DFT results

Ni4NbZrSi4 (space group Cmmm) / optB88-vdW / volume 13.6 Å³ per atom
tetragonal PbSnCdTe₃ (space group #107) / PET-OMAD-S (machine-learned potential) / volume 30.5 Å³ per atom
monoclinic Hf₂TiS₃Se₃ (space group #8), (001) in-plane biaxial strain of +0.75% / r²SCAN+D3(BJ) / volume 22.9 Å³ per atom
tetragonal MgSn₅O₆ (space group #99), (001) in-plane biaxial strain of -1.5% / PBE+D3(BJ) / volume 17.1 Å³ per atom
monoclinic TiSiO₄ (space group #12) / DFT-PBEsol / volume 10.0 Å³ per atom
monoclinic PtAgCu₂ (space group #10), (001) in-plane biaxial strain of +1% / EAM (force field) / volume 13.8 Å³ per atom
hexagonal TaVN₂ (space group #187) / DFT (LDA) / volume 9.3 Å³ per atom
orthorhombic Ir₄CoCu₄Al₇ (space group #35) / DFT (LDA) / volume 12.9 Å³ per atom
Al (space group Fm-3m), at 4 GPa / DFT-r2SCAN / volume 15.3 Å³ per atom [experiment: Al (Fm-3m) at ambient pressure: volume = 16.60 Å³/atom (diffraction)]
hexagonal ZrTiInN (space group #187), (0001) in-plane biaxial strain of -1.5% / MACE-MPA-0 (machine-learned potential) / volume 15.7 Å³ per atom
AgZn (space group P4/mmm) / PET-MAD-S 1.6 (machine-learned potential) / volume 15.6 Å³ per atom [experiment: AgZn (Pm-3m): volume = 15.72 Å³/atom (diffraction)]
cubic ZrSe₂ (space group #225) / PET-OMat-S (machine-learned potential) / volume 24.0 Å³ per atom